formula	space group	case	theory	remark	result	experiment
Mg2PbCl6	P-31m	biaxial ε_∥ = +3%, (0001) plane	GGA-PBEsol	-	energy difference ΔE with respect to the unstrained lattice 7.698 meV per atom; average in-plane stress (tensile positive) 1.698 GPa	-
MoRh6Sn	P4/mmm	-1% biaxial strain in the (001) plane	r²SCAN	-	out-of-plane strain normal to (001) 1.000 %	-
L21 Ni2CuSn	-	uniaxial strain ε = +1% along [110]	HSE03	-	DOS near E_F (about ±0.2 eV) 0.394 states/eV per atom; Fermi-surface average of v_F 8.538 10⁵ m/s; energy difference ΔE with respect to the unstrained lattice 0.421 meV per atom; tension-positive uniaxial stress 0.685 GPa	-
antimonyl chloride (SbOCl)	P4/nmm	-	SevenNet-l3i5 (machine-learned potential)	doubtful: it relaxed to a cell whose proportions differ from the given one's by over 8%	volume per atom 19.8 Å^3/atom	SbOCl (P21/c): volume = 22.66 Å³/atom (diffraction)